First-principles data

When cubic YSn3 (-2.4% [111] uniaxial strain) is calculated with CHGNet 0.3.0 (machine-learned potential), the lowest optical phonon at the zone centre (negative if imaginary) is -30.42 cm⁻¹.
When Ga3AlN4 (Pm) (-3% biaxial strain in the (001) plane, other dimensions held) is calculated with GGA-PBE, the mean distance to the nearest neighbour is 1.897 Å, the shortest distance from Al to its first shell of neighbours is 1.868 Å and the longest distance from Al to its first shell of neighbours is 1.879 Å.
We ran mBJ on perovskite MgGeO3 (#62) (-1.5% [001] uniaxial strain) and found that its hole mass (harmonic mean over directions) is 1.605 m_e.
We ran HSE06@PBE on HgZnSSe (R3m) (+3% biaxial strain in the (0001) plane, other dimensions held) and found that its calculated band gap is 1.04 eV.
When trigonal InGaAlAs3 (#156) is calculated with GGA-PBE (remark: doubtful: the gap is so narrow that the bands may be inverted), the hole mass (harmonic mean over directions) is 0.069 m_e.
We ran GGA-PBE on trigonal MnNbAs2 (#164) ((0001)-plane biaxial strain: -2%) (remark: doubtful: it relaxed to a cell whose proportions differ from the given one's by over 8%) and found that its volume is 17.2 Å³/atom.
When rhombohedral FeCo3GeSi3 (#146) is calculated with r²SCAN, the density of states within about 0.2 eV of the Fermi level is 0.259 states/eV per atom, the spin polarisation near the Fermi level is 42.66 % and the largest spin moment on one atom is 1.160 μB.
We ran RPBE on a 2D form of GeSb2Se4 (+2% in-plane uniaxial strain perpendicular to the shortest lattice vector, other dimensions fixed) (remark: doubtful) and found that its work function is 4.77 eV.
When rhombohedral ZnSiO3 (#155) ((0001)-plane biaxial strain: -1%) is calculated with GGA-PBE, the strain normal to the (0001) plane is 0.515 %.
We ran GGA-PBE on Cd2SeS (P-4m2) (+0.75% biaxial strain in the (001) plane) and found that its calculated smallest direct gap is 0.714 eV.
We ran r²SCAN on Ta2W3CN4 (P-6m2) (+1% biaxial strain in the (11-20) plane) and found that its calculated band gap is 0.00 eV.
We ran PET-OMat-S (machine-learned potential) on cubic PbTe (#225) (at 4 GPa) and found that its bulk modulus is 51 GPa. Measurements on PbTe (Fm-3m) at ambient pressure find a bulk modulus of 41.1 GPa (303 K).
When cubic ordered Sn0.75Ge0.25Te (#221) is calculated with r²SCAN, the calculated band gap is 0.00 eV.
We ran GGA-PBEsol on Nb4Zn3In6Si3 (Pmm2) and found that its density is 8.009 g/cm³, its mean distance to the nearest neighbour is 2.729 Å, its lattice constant a is 3.858 Å, its lattice constant b is 7.787 Å, its lattice constant c is 9.253 Å and its mean distance from the In site to its 12 nearest neighbours is 2.944 Å.
We ran GGA-PBE on tetragonal PbCO4 (#109) and found that its formation energy is -0.89 eV/atom.
When hexagonal HfCo6Ge6 (#191) is calculated with r²SCAN, the density of states within about 0.4 eV of the Fermi level is 0.598 states/eV per atom.
When TiWS3Se (P3m1) is calculated with PBE+D3(BJ), the formation energy is -1.02 eV/atom.
When monoclinic Ba2Ni5Ge4 (#12) ((010)-plane biaxial strain: +1.6%) is calculated with PET-OMat-S (machine-learned potential), the energy relative to the unstrained cell is 4.263 meV/atom and the mean in-plane stress, positive in tension is 2.059 GPa.
When monoclinic AgCu2Al3O6 (#12) ((001)-plane biaxial strain: -1.5%) is calculated with revPBE+D3(BJ), the hole mass (harmonic mean over directions) is 1.416 m_e.
When tetragonal AlNbO4 (#115) is calculated with SevenNet-l3i5 (machine-learned potential), the formation energy is -2.51 eV/atom.
We ran GGA-PBEsol on CrMoN2 (P3m1) (-1.5% biaxial strain in the (0001) plane) and found that its volume is 8.7 Å³/atom.
When cotunnite-type CaH2 ((010) biaxial strain, ε∥ = -2.4%, ε⊥ = 0) is calculated with GGA-PBE, the static dielectric constant is 10.8.
When a 2D form of ordered WTe0.75S1.25 (in-plane strain: -1.5%, biaxial) is calculated with WC, the density of states within about 0.2 eV of the Fermi level is 0.268 states/eV per atom.
We ran LDA (VWN) on trigonal GeBi3SbTe7 (#156) (at 1 GPa) (remark: doubtful: the gap is so narrow that the bands may be inverted) and found that its hole mass (harmonic mean over directions) is 0.054 m_e.
When KNi2Se2 (I4/mmm) (+1.6% biaxial strain in the (001) plane) is calculated with GGA-PBE, the density of states within about 0.2 eV of the Fermi level is 1.193 states/eV per atom, the energy relative to the unstrained cell is 1.736 meV/atom and the mean in-plane stress, positive in tension is 0.855 GPa.
When Na4AsBr (I4/mmm) (-3% biaxial strain in the (001) plane) is calculated with GGA-PBE, the strain normal to the (001) plane is 0.706 %.
When cubic perovskite PbCrO3 (at the lattice parameters of PbTiO3) is calculated with GGA-PBE, the density of states within about 0.2 eV of the Fermi level is 0.630 states/eV per atom, the spin polarisation near the Fermi level is 100 % and the largest spin moment on one atom is 1.986 μB. In experiments on unstrained PbCrO3 (cubic perovskite, Pm-3m), the ordered moment is 2.2 μB (powder, for Cr, neutron diffraction).
When orthorhombic Sn2BiTaO6 (#25) is calculated with rev-vdW-DF2, the formation energy is -1.83 eV/atom.
When Sc3Al2GaN6 (R3) is calculated with GGA-PBE, the elastic constant C33 is 193.3 GPa, the elastic constant C44 is 63.20 GPa, the Poisson's ratio (Hill average) is 0.319, the longitudinal speed of sound in a polycrystal is 7.981 km/s, the transverse speed of sound in a polycrystal is 4.115 km/s and the elastic Debye temperature is 587.1 K.
We ran GGA-PBE on a sheet of SnS2 (+1.6% uniaxial strain along a shortest lattice vector) and found that its ionization energy is 6.84 eV.
We ran GGA-PBE on HfSi4C5 (R3m) and found that its mean electron effective mass is 0.71 m_e.
When orthorhombic WRu4Ir (#38) is calculated with GGA-PBEsol, the longest distance from W to its first shell of neighbours is 2.767 Å.